DFT results

In the lab, bulk HfO2 (phase not stated) shows a smallest direct gap of 5.9 eV. We ran vdW-DF-C09 on rutile hafnium oxide (001) (6.4 Å thin film) and found that its calculated smallest direct gap is 4.344 eV.
When a nanosheet of HfZrS4 (P2_1/m) (1-layer-thick film) is calculated with PBE+D3(BJ), the calculated smallest direct gap is 1.112 eV.
We ran DFT-HSE06 on the (100) surface of YAgTe2 (P-421m) (17.3 Å film) and found that its calculated smallest direct gap is 1.331 eV.
We ran HSE06@PBE on InGaAlAs3 (11-20) (P3m1) (6.2 Å thin film) and found that its calculated smallest direct gap is 1.315 eV.
In the lab, InSe (P-6m2) shows a band gap of 1.31 eV (4 K, near-band-edge photoluminescence peak). When ε-indium monoselenide (P-6m2) is calculated with optB86b-vdW, the calculated smallest direct gap is 0.233 eV.
We ran HSE06@PBE on a nanosheet of Hf2ZrSSe5 (Cm) (1-layer-thick film) and found that its calculated smallest direct gap is 1.697 eV.
When GeSiO4 (100) (P-42_1m) (8.7 Å thin film) is calculated with PBE+D3(BJ), the calculated smallest direct gap is 2.897 eV.
When the (100) surface of SnSi3 (Pmma) (7.9 Å film, hydrogen-capped) is calculated with revPBE, the calculated smallest direct gap is 1.063 eV.
In the lab, bulk GaN (hexagonal, P63mc) shows a band gap of 3.4 eV. When wurtzite gallium nitride (11-20) (8.0 Å thin film) is calculated with PBE0@PBE, the calculated smallest direct gap is 3.717 eV.
We ran HSE06@PBE on the (111) surface of Cs2TeI6 (Fm-3m) (20.1 Å film) and found that its calculated smallest direct gap is 1.947 eV.
We ran vdW-DF-cx on TaPO5 (P4/nmm) and found that its calculated smallest direct gap is 4.088 eV.
We ran DFT-r2SCAN on the (11-20) surface of SnGeSTe (R3m) (8.3 Å film) and found that its calculated smallest direct gap is 0.913 eV.
When AlGaN2 (P-4m2) is calculated with PBE0, the calculated smallest direct gap is 4.776 eV.
When GaAlAsSb (11-20) (P3m1) (8.3 Å thin film) is calculated with HSE06@PBE, the calculated smallest direct gap is 1.915 eV.
In the lab, bulk As (orthorhombic, Cmce) shows a band gap of 0.3 eV (approximate, electrical gap, conductivity vs temperature). When a nanosheet of arsenolamprite (arsenic) (number of layers: 2) is calculated with rev-vdW-DF2, the calculated smallest direct gap is 0.283 eV.
When CdI2O6 (P2_12_12_1) is calculated with DFT (LDA), the calculated smallest direct gap is 2.884 eV.
As measured, bulk SiC (cubic, F-43m) has a smallest direct gap of 6.0 eV (300 K). We ran DFT-HSE06 on 4H-silicon carbide (10-10) (8.0-Å-thick slab passivated with hydrogen) and found that its calculated smallest direct gap is 3.779 eV.
Experimentally, Cd0.2Zn0.8Se (alloy, zincblende, F-43m) has a band gap of 2.37 eV (film, 300 K, spectroscopic ellipsometry). When CdZn4Se5 (11-20) (R3m) (8.1 Å thin film) is calculated with DFT-PBEsol, the calculated smallest direct gap is 1.730 eV.
In the lab, AlN (F-43m) shows a smallest direct gap of 5.93 eV (film, spectroscopic ellipsometry). When the (110) surface plane of aluminum nitride (AlN) (F-43m) (6.2 Å thin film) is calculated with RPBE, the calculated smallest direct gap is 2.765 eV.
We ran HSE06@PBE on Al3PAsSb (010) (Cm) (6.1 Å thin film) and found that its calculated smallest direct gap is 0.922 eV.
When TiPtSi (010) (Pnma) (3.8 Å thin film) is calculated with HSEsol, the calculated smallest direct gap is 0.213 eV.
When yttrium orthoaluminate (YAlO3) (R-3c) is calculated with HSE06@PBE, the calculated smallest direct gap is 7.008 eV.
In the lab, bulk SnS2 (CdI2 type (C6), P-3m1) shows a smallest direct gap of 2.88 eV (direct transition, optical absorption). We ran PBE+D3 on a nanosheet of 4H-tin disulfide (number of layers: 4) and found that its calculated smallest direct gap is 1.654 eV.
When Cd2HgSTe2 (010) (Imm2) (8.9 Å thin film) is calculated with HSE06@PBE, the calculated smallest direct gap is 1.437 eV.